Computed values

| Crystal | Space group | Method | Remark | V/N [Å3/atom] | experimental value |
|---|---|---|---|---|---|
| Cd<sub>2</sub>SSe | No. 122 | HSE06 | - | 27.2 | - |
| RuPdAs | F-43m | MS-B86bl | - | 15.7 | - |
| CaMgIn | No. 62 | PET-OMat-S (machine-learned potential) | - | 28.0 | - |
| orthorhombic dicadmium stannate | - | LDA | - | 12.4 | volume 12.51 Å³/atom (diffraction) |
| CsRu<sub>2</sub>As<sub>2</sub> | No. 139 | PBEsol | - | 23.3 | - |
| Ir<sub>2</sub>AlGaO<sub>8</sub> | No. 44 | HISS | - | 9.8 | - |
| Hf<sub>3</sub>Sc<sub>3</sub>Au<sub>8</sub> | No. 38 | PET-OMAD-S (machine-learned potential) | - | 18.5 | - |
| V3Cr3W2 | C2 | r2SCAN | - | 13.2 | - |
| MoPtNi<sub>6</sub> | No. 69 | r2SCAN | - | 11.7 | - |
| Pt2AgIrCu4Al12 | Cm | SevenNet-l3i5 (machine-learned potential) | - | 15.8 | - |
| CdGe<sub>2</sub>O<sub>5</sub> | No. 2 | MACE-MPA-0 (machine-learned potential) | doubtful | 11.9 | - |
| KRbCa<sub>2</sub>As<sub>2</sub> | No. 99 | PBEsol+D3(BJ) | - | 31.3 | - |
| Mg<sub>2</sub>Hg<sub>2</sub>Pb<sub>3</sub>GeAs<sub>8</sub> | No. 5 | PET-OMat-S (machine-learned potential) | - | 29.6 | - |
| TiRh<sub>3</sub>Au<sub>5</sub> | No. 44 | r2SCAN | - | 16.0 | - |
| CsF<sub>2</sub> | No. 139 | HSE06 | - | 21.9 | - |
| Pb<sub>2</sub>Sn<sub>4</sub>CdHgTe<sub>8</sub> | No. 69 | r2SCAN | - | 31.9 | - |
| Cu<sub>2</sub>Sn<sub>2</sub>AsP<sub>2</sub>Sb | No. 5 | r2SCAN | - | 23.6 | - |
| Pd<sub>9</sub>Sn<sub>2</sub>Pb | No. 164 | MACE-MPA-0 (machine-learned potential) | - | 17.0 | - |
| SrLaZn<sub>2</sub>Si<sub>2</sub> | No. 164 | r²SCAN+D4 | - | 22.9 | - |
| CoPtCu<sub>4</sub>Al | No. 6 | MACE-MPA-0 (machine-learned potential) | - | 12.9 | - |
| B<sub>2</sub>AsP | No. 26 | HSE06 | - | 12.5 | - |
| Cu<sub>4</sub>Al<sub>3</sub> | No. 146 | SOGGA | - | 12.7 | - |
| Nb<sub>6</sub>CN<sub>2</sub> | No. 162 | PET-OMat-S (machine-learned potential) | - | 14.0 | - |
| RhCo | No. 123 | PET-OMat-S (machine-learned potential) | - | 12.3 | - |
| Cs<sub>2</sub>AgVS<sub>4</sub> | No. 70 | HSE06 | - | 32.4 | volume 30.87 Å³/atom (diffraction) |
| Ti<sub>3</sub>ZnC | No. 166 | PET-MAD-S 1.6 (machine-learned potential) | - | 14.1 | - |
| BaMg<sub>2</sub>S<sub>3</sub> | No. 71 | HSE06 | - | 23.0 | - |
| TiWN | I41md | r²SCAN+SOC | - | 11.9 | - |
| Ni2Fe2Pd3 | Cm | PBEsol | - | 12.7 | - |
| TiRh<sub>2</sub>Sn | No. 71 | r²SCAN+SOC | - | 15.5 | - |
| TiVO<sub>4</sub> | No. 11 | SevenNet-l3i5 (machine-learned potential) | - | 16.9 | - |
| Sc<sub>4</sub>Ag<sub>2</sub>ZnGa | No. 166 | PBEsol | - | 18.8 | - |